Relaxed structures from a DFT study of Ag on Be's site in BeO (P63mc)

They can include metastable forms and reference structures, such as a clean host or a free molecule. Learned potentials proposed many of the starting structures, and made any amorphous part.

A periodic cell (AgBe51O52, charge +3), relaxed in DD-RSH-CAM with forces of up to 0.57 eV/Å left:
104
Lattice="6.7271 6.991 0 -2.6908 9.3213 0 4.0363 2.3303 8.741" pbc="T T T"
Be -0.006 6.199 0.022
Be 2.663 6.233 0.016
Be 1.32 8.548 0.019
Be 2.713 10.901 0.01
Be 1.36 13.198 0.015
Be 4.021 13.232 0.012
Be 1.491 3.951 0.078
Be 5.288 6.112 0.056
Be -1.28 8.431 0.064
Be 3.831 8.593 0.066
Be 0.198 10.906 0.063
Be 5.239 10.969 0.077
O 4.04 13.226 1.645
O 1.348 3.881 1.661
O 4.032 3.891 1.704
O -0.002 6.215 1.656
O 2.673 6.224 1.653
O 5.357 6.22 1.653
O -1.343 8.545 1.658
O 6.718 8.517 1.679
O 1.329 8.556 1.663
O 3.998 8.558 1.675
O 0.019 10.882 1.673
O 2.7 10.886 1.658
O 5.37 10.883 1.661
Be 2.666 3.088 2.186
Be 1.334 5.46 2.206
Be 4.006 5.477 2.169
Be 5.297 7.747 2.227
Be 0.011 7.762 2.215
Be 2.653 7.778 2.215
Be -1.281 10.061 2.229
Be 1.365 10.095 2.213
Be 4.02 10.104 2.223
Be 6.712 10.162 2.218
Be 2.732 12.416 2.158
Be 5.386 12.453 2.207
Be 4.035 14.765 2.202
O 2.687 3.112 3.843
O 1.339 5.443 3.835
O 4.029 5.438 3.839
O -0.003 7.775 3.848
O 2.677 7.769 3.85
O 5.371 7.768 3.834
O 8.07 7.774 3.836
O 1.346 10.106 3.85
O 4.029 10.101 3.847
O 6.718 10.097 3.824
O 2.694 12.437 3.833
O 5.38 12.437 3.835
O 4.034 14.769 3.829
Be 4.038 3.882 3.895
Be 1.317 3.906 4.356
Be 2.662 6.228 4.357
Be 5.397 6.218 4.354
Be 4.02 8.549 4.377
Be 6.718 8.548 4.374
Be 1.336 8.551 4.382
Be 0.001 10.863 4.367
Be 2.688 10.866 4.363
Be 5.366 10.886 4.372
Be 4.058 13.225 4.353
Be 6.722 13.218 4.373
Be 5.384 15.535 4.374
O 2.689 6.209 6.016
O 5.381 6.199 6.009
O 4.03 8.536 6.026
O 6.71 8.546 6.026
O 9.389 8.545 6.02
O 1.341 8.569 6.042
O 2.696 10.877 6.018
O 5.362 10.886 6.02
O 8.029 10.89 5.996
O 4.065 13.221 5.997
O 6.741 13.225 6.024
O 5.376 15.539 6.024
O 4.027 3.832 6.535
Be 4.033 5.537 6.452
Be 8.038 7.747 6.543
Be 2.676 7.791 6.543
Be 5.373 7.773 6.533
Be 9.224 10.03 6.506
Be 1.336 10.118 6.541
Be 4.044 10.077 6.542
Be 6.669 10.101 6.544
Be 2.873 12.356 6.509
Be 5.428 12.436 6.546
Be 8.055 12.442 6.544
Be 4.058 14.76 6.542
Be 6.728 14.775 6.554
O 6.749 5.434 8.229
O 4.049 5.649 8.2
O 5.354 7.74 8.204
O 8.023 7.745 8.22
O 2.674 7.785 8.213
O 9.01 10.021 8.187
O 4.037 10.07 8.207
O 6.632 10.086 8.208
O 3.083 12.351 8.185
O 5.47 12.435 8.211
O 8.075 12.438 8.218
O 6.734 14.789 8.226
O 8.056 17.19 8.222
Ag 4.019 3.734 8.472

A periodic cell (AgBe51O52, charge +3, net moment 2 μB), relaxed in DD-RSH-CAM:
104
Lattice="6.7271 6.991 0 -2.6908 9.3213 0 4.0363 2.3303 8.741" pbc="T T T"
Be 0.003 6.214 0.017
Be 2.678 6.234 0.012
Be 1.326 8.537 0.018
Be 2.708 10.89 0.008
Be 1.343 13.182 0.009
Be 4.011 13.22 0.008
Be 1.466 4.004 0.063
Be 5.323 6.053 0.061
Be -1.318 8.376 0.071
Be 3.863 8.604 0.071
Be 0.166 10.906 0.062
Be 5.261 11.011 0.069
O 2.696 10.873 1.649
O 4.032 13.215 1.65
O 1.343 3.892 1.659
O 4.025 3.88 1.7
O -0.003 6.216 1.655
O 2.682 6.228 1.652
O 5.37 6.215 1.658
O -1.353 8.536 1.664
O 1.334 8.548 1.655
O 4.021 8.555 1.665
O 0 10.872 1.659
O 5.371 10.889 1.664
O 6.72 8.55 1.751
Be 2.655 3.088 2.177
Be 1.337 5.465 2.204
Be 4.011 5.474 2.164
Be 5.314 7.745 2.244
Be 0.008 7.758 2.213
Be 2.663 7.775 2.209
Be -1.295 10.055 2.245
Be 1.36 10.085 2.203
Be 4.029 10.106 2.22
Be 6.714 10.175 2.245
Be 2.726 12.408 2.154
Be 5.382 12.453 2.209
Be 4.032 14.752 2.213
O 2.685 3.108 3.836
O 1.34 5.445 3.833
O 4.029 5.437 3.832
O -0.005 7.769 3.845
O 2.682 7.771 3.84
O 5.372 7.768 3.844
O 8.074 7.766 3.846
O 1.342 10.098 3.833
O 4.031 10.101 3.844
O 6.721 10.11 3.845
O 2.687 12.431 3.83
O 5.376 12.437 3.84
O 4.031 14.762 3.837
Be 4.034 3.884 3.892
Be 1.326 3.909 4.361
Be 2.665 6.23 4.355
Be 5.395 6.218 4.361
Be 1.335 8.544 4.374
Be 4.022 8.549 4.378
Be 6.724 8.55 4.377
Be 0.004 10.856 4.362
Be 2.682 10.856 4.354
Be 5.366 10.887 4.377
Be 4.048 13.218 4.355
Be 6.721 13.214 4.374
Be 5.381 15.526 4.38
O 2.681 6.228 6.002
O 5.386 6.22 6.004
O 4.03 8.543 6.024
O 9.405 8.54 6.006
O 1.332 8.558 6.028
O 6.726 8.553 6.023
O 2.682 10.869 6.002
O 5.368 10.882 6.024
O 8.058 10.887 6.003
O 4.041 13.209 6.005
O 6.735 13.21 6.028
O 5.369 15.527 6.03
Be 4.03 5.582 6.478
Be 8.047 7.741 6.539
Be 2.669 7.802 6.539
Be 5.386 7.794 6.536
Be 9.289 10.035 6.477
Be 1.334 10.097 6.536
Be 4.042 10.08 6.538
Be 6.694 10.105 6.536
Be 2.806 12.36 6.476
Be 5.411 12.43 6.539
Be 8.068 12.442 6.537
Be 4.037 14.757 6.538
O 4.029 3.887 6.595
Be 6.722 14.762 6.551
O 6.707 5.415 8.229
O 4.036 5.867 8.164
O 8.034 7.721 8.219
O 2.659 7.821 8.21
O 5.391 7.8 8.205
O 9.038 9.894 8.163
O 4.043 10.071 8.207
O 6.686 10.1 8.205
O 3.048 12.216 8.164
O 5.433 12.426 8.21
O 8.102 12.427 8.22
O 6.72 14.763 8.224
O 8.053 17.122 8.217
Ag 4.028 3.887 8.575

A periodic cell (AgBe51O52, charge +2, net moment 1 μB), relaxed in DD-RSH-CAM with forces of up to 0.19 eV/Å left:
104
Lattice="6.7271 6.991 0 -2.6908 9.3213 0 4.0363 2.3303 8.741" pbc="T T T"
Be 1.445 3.978 0.044
Be 5.321 6.097 0.037
Be 0.008 6.204 0.007
Be 2.681 6.23 0
Be -1.276 8.427 0.036
Be 1.329 8.534 0.004
Be 3.882 8.587 0.048
Be 0.146 10.861 0.033
Be 5.272 11.002 0.05
O 2.686 6.222 1.646
O 2.704 10.876 1.648
O 4.036 13.214 1.645
O 1.347 3.882 1.651
O 4.031 3.879 1.684
O 0.002 6.208 1.651
O 5.372 6.213 1.65
O -1.339 8.53 1.659
O 1.341 8.545 1.652
O 4.024 8.553 1.661
O 0.014 10.867 1.659
O 5.375 10.885 1.658
O 6.734 8.534 1.76
Be 2.726 12.411 2.148
Be 2.666 3.082 2.162
Be 1.34 5.453 2.193
Be 4.02 5.467 2.155
Be 0.012 7.758 2.201
Be 2.674 7.773 2.199
Be 5.338 7.751 2.228
Be -1.302 10.061 2.228
Be 1.364 10.087 2.194
Be 4.034 10.102 2.208
Be 6.718 10.143 2.225
Be 5.386 12.445 2.2
Be 4.041 14.756 2.195
O 2.692 3.107 3.831
O 1.343 5.44 3.826
O 4.033 5.433 3.827
O 0.001 7.768 3.839
O 2.687 7.769 3.834
O 5.374 7.762 3.842
O 8.08 7.762 3.845
O 1.349 10.097 3.833
O 4.037 10.098 3.838
O 6.725 10.104 3.84
O 2.692 12.428 3.826
O 5.381 12.432 3.835
O 4.037 14.759 3.83
Be 4.039 3.88 3.93
Be 1.329 3.903 4.357
Be 2.668 6.226 4.352
Be 5.399 6.214 4.358
Be 1.341 8.544 4.369
Be 4.028 8.545 4.372
Be 6.728 8.545 4.371
Be 0.007 10.855 4.362
Be 2.691 10.856 4.36
Be 5.373 10.882 4.373
Be 4.053 13.215 4.357
Be 6.726 13.212 4.367
Be 5.386 15.527 4.374
O 2.68 6.225 5.992
O 5.388 6.212 6
O 4.035 8.536 6.017
O 6.727 8.547 6.018
O 9.409 8.542 6.005
O 1.336 8.558 6.021
O 2.694 10.863 6.001
O 5.375 10.877 6.019
O 8.059 10.887 5.994
O 4.052 13.206 6
O 6.737 13.212 6.018
O 5.375 15.528 6.023
O 4.038 3.88 6.537
Be 4.028 5.561 6.493
Be 8.055 7.745 6.541
Be 2.673 7.797 6.541
Be 5.388 7.782 6.537
Be 9.296 10.043 6.506
Be 1.342 10.104 6.542
Be 4.047 10.074 6.547
Be 6.699 10.101 6.541
Be 2.829 12.35 6.54
Be 5.416 12.428 6.545
Be 8.069 12.441 6.538
Be 4.042 14.75 6.54
Be 6.726 14.763 6.549
O 4.007 5.856 8.15
O 6.713 5.41 8.217
O 8.039 7.72 8.211
O 2.653 7.828 8.204
O 5.401 7.785 8.201
O 9.039 9.938 8.159
O 4.062 10.037 8.204
O 6.673 10.097 8.202
O 3.066 12.223 8.166
O 5.465 12.426 8.205
O 8.094 12.434 8.21
O 6.723 14.769 8.214
O 8.06 17.134 8.209
Ag 4.069 3.84 8.547
Be 6.749 13.218 8.74
Be 5.376 15.51 8.738
Be 8.051 15.567 8.739

A periodic cell (AgBe51O52, charge +1), relaxed in DD-RSH-CAM:
104
Lattice="6.7271 6.991 0 -2.6908 9.3213 0 4.0363 2.3303 8.741" pbc="T T T"
Be 1.39 3.991 0.009
Be 5.302 6.124 0.01
Be -1.282 8.45 0.017
Be 3.922 8.536 0.016
Be 0.12 10.842 0.011
Be 5.342 10.994 0.017
O 2.692 6.226 1.647
O 2.704 10.873 1.647
O 4.033 13.214 1.648
O 1.35 3.893 1.653
O 4.031 3.873 1.693
O 0.004 6.208 1.653
O 5.37 6.208 1.654
O -1.344 8.53 1.659
O 1.337 8.547 1.653
O 4.023 8.549 1.659
O 6.726 8.546 1.727
O 0.01 10.867 1.655
O 5.377 10.891 1.66
Be 2.727 12.407 2.144
Be 2.658 3.084 2.15
Be 1.347 5.452 2.188
Be 4.023 5.469 2.151
Be 5.336 7.749 2.21
Be 0.006 7.758 2.193
Be 2.676 7.776 2.193
Be -1.306 10.063 2.21
Be 1.359 10.089 2.188
Be 4.04 10.099 2.191
Be 6.721 10.152 2.21
Be 5.385 12.443 2.192
Be 4.034 14.757 2.189
O 2.691 3.104 3.829
O 1.346 5.44 3.831
O 4.034 5.432 3.828
O -0.001 7.765 3.837
O 2.687 7.769 3.836
O 5.377 7.764 3.836
O 8.077 7.763 3.836
O 1.348 10.097 3.832
O 4.037 10.098 3.835
O 6.727 10.105 3.836
O 2.689 12.428 3.826
O 5.38 12.434 3.835
O 4.035 14.758 3.833
Be 4.036 3.88 3.915
Be 1.336 3.899 4.367
Be 2.675 6.224 4.365
Be 5.396 6.215 4.369
Be 1.34 8.543 4.369
Be 4.031 8.545 4.372
Be 6.728 8.547 4.37
Be 0.005 10.858 4.368
Be 2.689 10.858 4.364
Be 5.373 10.881 4.372
Be 4.048 13.214 4.366
Be 6.728 13.209 4.37
Be 5.383 15.526 4.373
O 2.684 6.231 6
O 5.392 6.221 6.004
O 4.037 8.538 6.017
O 9.406 8.531 6.003
O 1.336 8.555 6.015
O 6.732 8.551 6.015
O 2.691 10.86 6.001
O 5.372 10.878 6.016
O 8.059 10.883 6.002
O 4.05 13.203 6.004
O 6.74 13.209 6.017
O 5.376 15.522 6.019
O 4.035 3.884 6.588
Be 4.034 5.609 6.588
Be 8.053 7.737 6.553
Be 2.673 7.798 6.554
Be 5.396 7.79 6.551
Be 9.268 10.014 6.588
Be 1.338 10.101 6.55
Be 4.045 10.074 6.554
Be 6.7 10.104 6.552
Be 2.836 12.34 6.587
Be 5.417 12.428 6.552
Be 8.08 12.436 6.551
Be 4.036 14.749 6.552
Be 6.728 14.759 6.553
O 6.711 5.406 8.213
O 4.036 5.864 8.172
O 8.028 7.683 8.211
O 2.642 7.847 8.203
O 5.425 7.824 8.199
O 9.046 9.885 8.171
O 4.061 10.033 8.202
O 6.657 10.111 8.2
O 3.056 12.212 8.171
O 5.473 12.429 8.203
O 8.109 12.428 8.204
O 6.724 14.759 8.213
O 8.055 17.12 8.204
Ag 4.035 3.883 8.529
Be 4.048 8.535 8.737
Be 6.725 8.568 8.73
Be 5.363 10.867 8.737
Be 6.768 13.203 8.732
Be 5.365 15.496 8.732
Be 8.052 15.571 8.733

A periodic cell (AgBe51O52, net moment 1 μB), relaxed in DD-RSH-CAM with forces of up to 0.11 eV/Å left:
104
Lattice="6.7271 6.991 0 -2.6908 9.3213 0 4.0363 2.3303 8.741" pbc="T T T"
O -0.002 6.209 1.646
O -1.346 8.543 1.645
O 1.337 8.544 1.646
O 4.03 8.543 1.646
O 5.384 10.884 1.646
O 1.344 3.885 1.652
O 4.027 3.871 1.655
O 2.693 6.216 1.652
O 5.364 6.212 1.653
O 0.001 10.866 1.652
O 2.7 10.878 1.651
O 4.023 13.213 1.651
O 6.723 8.543 1.889
Be 2.687 3.1 2.185
Be 1.344 5.443 2.178
Be 4.025 5.425 2.188
Be 5.336 7.746 2.238
Be -0.001 7.761 2.178
Be 2.681 7.77 2.179
Be -1.311 10.071 2.237
Be 1.353 10.094 2.177
Be 4.041 10.098 2.177
Be 6.723 10.143 2.238
Be 2.685 12.428 2.186
Be 5.376 12.437 2.178
Be 4.029 14.763 2.175
O 1.341 5.442 3.82
O 4.03 5.423 3.849
O -0.002 7.763 3.826
O 2.684 7.771 3.824
O 1.346 10.092 3.82
O 4.039 10.094 3.826
O 2.681 12.43 3.847
O 5.379 12.431 3.823
O 4.036 14.762 3.821
O 2.69 3.106 3.85
O 5.359 7.758 3.86
O 8.084 7.752 3.86
O 6.721 10.118 3.861
Be 1.338 3.898 4.368
Be 4.031 3.879 4.387
Be 2.679 6.222 4.354
Be 5.384 6.209 4.367
Be 1.339 8.543 4.359
Be 4.024 8.543 4.375
Be 6.725 8.546 4.373
Be 0.005 10.862 4.367
Be 2.69 10.861 4.352
Be 5.37 10.884 4.375
Be 4.042 13.21 4.351
Be 6.725 13.206 4.359
Be 5.382 15.522 4.373
O 2.669 6.238 5.983
O 5.405 6.226 5.992
O 1.333 8.548 6.006
O 4.033 8.537 6.017
O 9.408 8.517 5.991
O 6.729 8.551 6.015
O 2.689 10.842 5.983
O 5.365 10.879 6.017
O 8.045 10.891 5.992
O 4.062 13.21 5.982
O 6.732 13.209 6.006
O 5.378 15.521 6.013
O 4.032 3.882 6.133
Be 4.033 5.547 6.525
Be 9.319 10.043 6.528
Be 1.336 10.096 6.54
Be 2.784 12.37 6.521
Be 5.402 12.431 6.55
Be 8.074 12.437 6.54
Be 4.037 14.748 6.543
Be 6.725 14.756 6.549
Be 8.059 7.743 6.551
Be 2.672 7.788 6.55
Be 5.391 7.779 6.552
Be 4.035 10.08 6.552
Be 6.705 10.105 6.551
O 4.034 5.842 8.097
O 9.062 9.894 8.1
O 3.04 12.223 8.094
O 6.709 5.406 8.196
O 8.026 7.684 8.202
O 2.638 7.844 8.201
O 5.424 7.82 8.201
O 4.057 10.031 8.199
O 6.654 10.108 8.199
O 5.471 12.431 8.202
O 8.102 12.43 8.193
O 6.724 14.758 8.203
O 8.052 17.115 8.194
Ag 4.034 3.883 8.651
Be 5.403 6.297 8.724
Be 4.044 8.531 8.729
Be 9.333 8.479 8.726
Be 6.729 8.559 8.732
Be 2.749 10.81 8.721
Be 5.362 10.869 8.729
Be 7.983 10.853 8.723
Be 4.126 13.167 8.724
Be 6.766 13.208 8.734
Be 9.4 13.304 8.723
Be 5.359 15.496 8.736
Be 8.046 15.569 8.734

A periodic cell (AgBe51O52, charge -1), relaxed in DD-RSH-CAM:
104
Lattice="6.7271 6.991 0 -2.6908 9.3213 0 4.0363 2.3303 8.741" pbc="T T T"
Ag 0.009 1.553 0.054
O -0.001 6.212 1.648
O 1.34 8.545 1.648
O 4.027 13.217 1.65
O 1.339 3.884 1.655
O 4.028 3.871 1.651
O 2.693 6.218 1.651
O 5.368 6.218 1.656
O -1.343 8.55 1.651
O 4.036 8.542 1.653
O 0 10.863 1.655
O 2.705 10.876 1.651
O 5.39 10.883 1.654
O 6.724 8.545 2.12
Be 2.679 3.097 2.18
Be 1.345 5.438 2.176
Be 4.031 5.431 2.183
Be -0.003 7.767 2.178
Be 2.69 7.772 2.178
Be 1.35 10.096 2.176
Be 4.052 10.094 2.177
Be 2.688 12.429 2.182
Be 5.38 12.433 2.178
Be 4.032 14.775 2.173
Be 5.365 7.763 2.276
Be -1.336 10.089 2.275
Be 6.725 10.114 2.276
O 2.684 3.101 3.838
O 1.346 5.448 3.819
O 4.029 5.426 3.836
O 0.002 7.759 3.831
O 2.681 7.775 3.827
O 1.355 10.092 3.819
O 4.046 10.093 3.831
O 2.69 12.427 3.83
O 5.38 12.437 3.826
O 4.039 14.767 3.822
O 5.329 7.742 3.911
O 8.118 7.733 3.909
O 6.721 10.158 3.912
Be 6.727 8.547 4.344
Be 4.042 13.216 4.349
Be 1.341 3.905 4.381
Be 4.03 3.878 4.383
Be 2.682 6.223 4.353
Be 5.379 6.206 4.38
Be 1.341 8.543 4.362
Be 4.021 8.54 4.393
Be 0.014 10.86 4.38
Be 2.695 10.862 4.351
Be 5.372 10.892 4.393
Be 6.729 13.205 4.362
Be 5.39 15.522 4.389
O 4.036 3.883 6.036
O 2.668 6.238 5.975
O 5.412 6.219 5.994
O 1.335 8.546 6.008
O 4.028 8.541 6.032
O 9.422 8.518 5.994
O 6.734 8.553 6.02
O 2.689 10.841 5.974
O 5.361 10.885 6.032
O 8.054 10.901 5.996
O 4.065 13.216 5.972
O 6.732 13.209 6.009
O 5.384 15.517 6.026
Be 4.036 5.51 6.528
Be 1.341 10.102 6.54
Be 9.358 10.064 6.534
Be 2.754 12.39 6.518
Be 8.08 12.435 6.541
Be 4.035 14.746 6.545
Be 2.677 7.78 6.558
Be 5.394 7.774 6.554
Be 8.066 7.754 6.552
Be 4.03 10.089 6.564
Be 6.717 10.105 6.554
Be 5.394 12.434 6.558
Be 6.727 14.756 6.555
O 3.046 12.222 8.046
O 4.032 5.845 8.056
O 9.066 9.895 8.062
O 6.714 5.409 8.195
O 8.032 7.69 8.204
O 2.641 7.84 8.205
O 5.423 7.818 8.204
O 4.058 10.036 8.207
O 6.662 10.109 8.203
O 5.468 12.435 8.206
O 8.099 12.434 8.193
O 6.727 14.758 8.206
O 8.058 17.111 8.193
Be 5.381 6.274 8.713
Be 4.045 8.534 8.728
Be 9.35 8.512 8.716
Be 6.73 8.558 8.728
Be 2.741 10.844 8.713
Be 8.019 10.847 8.714
Be 5.369 10.871 8.729
Be 4.094 13.163 8.715
Be 6.765 13.205 8.735
Be 9.421 13.278 8.716
Be 5.359 15.503 8.734
Be 8.053 15.57 8.735

A periodic cell (AgBe51O52, charge -3), relaxed in DD-RSH-CAM with forces of up to 0.17 eV/Å left:
104
Lattice="6.7271 6.991 0 -2.6908 9.3213 0 4.0363 2.3303 8.741" pbc="T T T"
Be 0.017 6.192 0.018
Be -0.216 10.864 0.012
Be 2.725 10.871 0.017
Be 4.023 13.251 0.005
O 1.353 3.892 1.691
O 4.037 3.876 1.666
O 0.01 6.192 1.68
O 2.7 6.218 1.674
O 5.367 6.21 1.675
O -1.311 8.482 1.686
O 1.347 8.535 1.674
O 4.032 8.541 1.665
Be -1.436 10.163 1.75
O 0.081 10.883 1.711
O 2.731 10.874 1.677
O 5.395 10.887 1.661
O 4.029 13.215 1.663
Be 2.691 3.08 2.206
Be 1.354 5.434 2.196
Be 4.038 5.426 2.192
Be -0.001 7.765 2.204
Be 2.686 7.775 2.191
Be 1.351 10.09 2.192
Be 4.066 10.09 2.189
Be 2.693 12.426 2.187
Be 5.385 12.434 2.188
Be 4.055 14.789 2.184
Be 5.345 7.751 2.29
Be 6.732 10.134 2.288
O 6.688 8.563 2.397
O 4.02 5.417 3.845
O 1.351 5.462 3.842
O 2.672 7.777 3.846
O 1.357 10.074 3.829
O 4.062 10.086 3.835
O 2.689 12.426 3.829
O 5.377 12.447 3.826
O 4.028 14.782 3.821
O 2.681 3.107 3.861
O 5.254 7.7 3.935
O 0.004 7.751 3.863
O 6.723 10.239 3.937
Be 6.763 8.523 4.007
O 8.128 7.726 4.052
Be 2.691 10.835 4.326
Be 4.054 13.242 4.327
Be 1.341 3.918 4.409
Be 4.019 3.874 4.384
Be 2.679 6.228 4.365
Be 5.369 6.202 4.401
Be 1.331 8.54 4.379
Be 4.016 8.536 4.432
Be -0.013 10.844 4.393
Be 5.376 10.904 4.424
Be 6.723 13.21 4.39
Be 5.389 15.555 4.407
O 2.667 10.796 5.905
O 4.085 13.26 5.905
O 4.04 3.887 6.015
O 2.661 6.241 5.981
O 5.407 6.217 6.009
O 1.327 8.537 6.027
O 9.438 8.535 6.024
O 8.055 10.91 6.017
O 6.727 13.205 6.031
O 4.017 8.543 6.064
O 6.717 8.564 6.127
O 5.349 10.89 6.054
O 5.389 15.51 6.064
Be 2.79 12.37 6.399
Be 4.035 5.51 6.527
Be 8.049 7.774 6.546
Be 1.339 10.103 6.543
Be 9.361 10.069 6.542
Be 4.041 14.752 6.55
Be 2.678 7.783 6.58
Be 5.408 7.787 6.581
Be 4.013 10.123 6.621
Be 6.704 10.085 6.576
Be 5.346 12.428 6.631
Be 8.068 12.438 6.563
Be 6.718 14.749 6.58
O 3.295 12.079 7.765
O 3.998 5.837 8.041
O 9.068 9.934 8.066
O 6.721 5.427 8.189
O 8.053 7.7 8.237
O 2.634 7.833 8.226
O 5.418 7.781 8.248
O 4.075 9.989 8.248
O 6.665 10.106 8.24
O 5.528 12.425 8.24
O 8.107 12.44 8.209
O 6.735 14.762 8.229
O 8.058 17.1 8.185
Ag 4.129 3.829 8.729
Be 5.36 6.205 8.734
Be 6.73 8.543 8.732
Be 9.385 8.551 8.724
Be 5.359 10.884 8.739
Be 8.014 10.854 8.725
Be 2.682 10.977 8.713
Be 9.417 13.271 8.723
Be 5.359 15.502 8.739

A periodic cell (AgBe51O52, charge -2, net moment 1 μB), relaxed in DD-RSH-CAM with forces of up to 0.23 eV/Å left:
104
Lattice="6.7271 6.991 0 -2.6908 9.3213 0 4.0363 2.3303 8.741" pbc="T T T"
Be 2.73 10.876 0.005
Be 4.02 13.24 0.003
Ag 0.018 1.547 0.097
O 1.357 3.904 1.674
O 4.032 3.87 1.661
O 0.005 6.208 1.663
O 2.697 6.223 1.663
O 5.36 6.201 1.672
O -1.329 8.521 1.67
O 1.34 8.542 1.662
O 4.016 8.547 1.668
O 0.034 10.865 1.674
O 2.713 10.878 1.662
O 5.381 10.904 1.669
O 4.027 13.219 1.66
Be 2.683 3.094 2.188
Be 1.353 5.443 2.185
Be 4.031 5.427 2.19
Be 0.001 7.76 2.19
Be 2.687 7.774 2.187
Be -1.333 10.088 2.23
Be 1.36 10.095 2.186
Be 4.058 10.096 2.188
Be 2.691 12.43 2.188
Be 5.379 12.441 2.188
Be 4.033 14.777 2.182
Be 5.348 7.756 2.262
Be 6.727 10.135 2.261
O 6.71 8.555 2.374
O 2.684 3.099 3.845
O 4.019 5.413 3.841
O 1.351 5.464 3.829
O 0.012 7.75 3.845
O 2.67 7.776 3.838
O 1.374 10.086 3.826
O 4.055 10.094 3.843
O 2.693 12.427 3.833
O 5.377 12.455 3.836
O 4.038 14.773 3.829
O 5.265 7.707 3.925
O 8.175 7.701 3.912
O 6.72 10.233 3.925
Be 6.726 8.549 4.094
Be 1.342 3.92 4.391
Be 4.027 3.873 4.388
Be 2.682 6.226 4.361
Be 5.368 6.2 4.389
Be 1.343 8.541 4.376
Be 4.012 8.535 4.413
Be 0.025 10.851 4.383
Be 2.704 10.858 4.355
Be 5.375 10.908 4.411
Be 4.043 13.226 4.354
Be 6.732 13.207 4.377
Be 5.402 15.522 4.399
O 4.04 3.882 6.026
O 2.666 6.24 5.976
O 5.418 6.213 5.996
O 1.338 8.541 6.021
O 4.026 8.543 6.049
O 6.736 8.556 6.034
O 2.688 10.833 5.968
O 5.359 10.889 6.049
O 8.059 10.913 5.998
O 4.07 13.226 5.965
O 6.73 13.209 6.023
O 5.39 15.519 6.035
O 6.743 17.84 5.992
Be 2.635 3.076 6.534
Be 4.041 5.507 6.529
Be 8.058 7.773 6.549
Be 1.342 10.101 6.548
Be 2.758 12.39 6.507
Be 2.685 7.774 6.577
Be 5.415 7.778 6.554
Be 4.028 10.094 6.584
Be 6.725 10.089 6.553
Be 5.385 12.435 6.579
Be 8.081 12.437 6.553
Be 4.041 14.751 6.552
Be 6.727 14.758 6.567
O 4.028 5.859 8.032
O 9.056 9.896 8.039
O 3.089 12.197 7.996
O 6.73 5.417 8.197
O 8.043 7.69 8.218
O 2.638 7.837 8.222
O 5.436 7.815 8.22
O 4.058 10.022 8.224
O 6.657 10.12 8.217
O 5.473 12.443 8.223
O 8.093 12.442 8.2
O 6.732 14.76 8.216
O 8.06 17.099 8.195
Be 5.372 6.245 8.721
Be 4.052 8.522 8.737
Be 9.37 8.538 8.722
Be 6.741 8.563 8.729
Be 2.726 10.868 8.723
Be 5.362 10.875 8.737
Be 8.037 10.85 8.719
Be 4.061 13.17 8.725
Be 9.431 13.257 8.725
Be 5.364 15.508 8.739

A periodic cell (AgBe51O52, charge +1, net moment 2 μB), relaxed in DD-RSH-CAM with forces of up to 0.14 eV/Å left:
104
Lattice="6.7271 6.991 0 -2.6908 9.3213 0 4.0363 2.3303 8.741" pbc="T T T"
Be 1.431 3.95 0.023
Be 3.903 8.543 0.002
Be 0.14 10.861 0.005
Be 2.729 10.888 -0.001
Be 5.312 10.962 0.02
O 0.001 6.213 1.644
O 2.69 6.215 1.649
O 5.364 6.22 1.645
O 1.338 8.549 1.647
O 4.022 8.546 1.649
O -1.339 8.552 1.639
O 5.385 10.882 1.644
O 4.034 13.22 1.645
O 1.351 3.881 1.651
O 4.035 3.879 1.655
O 0.015 10.873 1.656
O 2.706 10.884 1.653
O 6.725 8.542 1.849
Be 2.7 3.102 2.194
Be 1.346 5.45 2.184
Be 4.024 5.428 2.187
Be 5.323 7.747 2.238
Be 0.007 7.764 2.186
Be 2.675 7.77 2.185
Be -1.292 10.073 2.238
Be 1.363 10.096 2.186
Be 4.036 10.099 2.189
Be 6.726 10.149 2.232
Be 2.695 12.433 2.185
Be 5.382 12.445 2.184
Be 4.035 14.768 2.175
O 1.345 5.443 3.82
O 0.001 7.768 3.829
O 2.686 7.771 3.828
O 1.35 10.097 3.827
O 4.041 10.097 3.829
O 6.724 10.113 3.847
O 2.689 12.434 3.847
O 5.384 12.432 3.821
O 4.04 14.768 3.816
O 2.695 3.109 3.852
O 4.035 5.425 3.851
O 5.365 7.761 3.853
O 8.085 7.761 3.853
Be 4.038 3.875 4.35
Be 2.678 6.224 4.348
Be 4.053 13.217 4.345
Be 1.335 3.901 4.361
Be 5.393 6.212 4.358
Be 1.342 8.547 4.363
Be 4.026 8.546 4.373
Be 6.726 8.547 4.372
Be 0.008 10.864 4.367
Be 2.695 10.864 4.352
Be 5.373 10.885 4.371
Be 6.729 13.21 4.359
Be 5.386 15.527 4.371
O 2.683 6.229 5.991
O 5.399 6.217 5.996
O 4.036 8.537 6.016
O 6.726 8.549 6.016
O 9.406 8.527 6
O 1.342 8.556 6.015
O 2.698 10.855 5.992
O 5.367 10.883 6.015
O 8.039 10.893 5.989
O 4.074 13.217 5.979
O 6.741 13.216 6.008
O 5.382 15.527 6.015
O 4.037 3.876 6.147
Be 4.038 5.507 6.448
Be 8.057 7.745 6.544
Be 2.679 7.788 6.54
Be 5.388 7.776 6.539
Be 9.299 10.05 6.499
Be 1.342 10.106 6.538
Be 4.042 10.08 6.544
Be 6.694 10.103 6.545
Be 2.813 12.377 6.494
Be 5.417 12.435 6.545
Be 8.07 12.439 6.536
Be 4.05 14.752 6.538
Be 6.732 14.764 6.548
O 4.042 5.741 8.121
O 9.04 9.944 8.113
O 3.07 12.274 8.108
O 6.729 5.415 8.203
O 8.025 7.705 8.201
O 2.665 7.807 8.201
O 5.394 7.775 8.199
O 4.055 10.042 8.198
O 6.643 10.095 8.199
O 5.483 12.434 8.203
O 8.098 12.431 8.2
O 6.736 14.769 8.206
O 8.06 17.141 8.201
Ag 4.04 3.78 8.593
Be 4.044 8.533 8.738
Be 9.321 8.473 8.74
Be 6.713 8.553 8.735
Be 2.767 10.804 8.737
Be 5.365 10.873 8.735
Be 5.38 15.51 8.74
Be 8.057 15.568 8.737
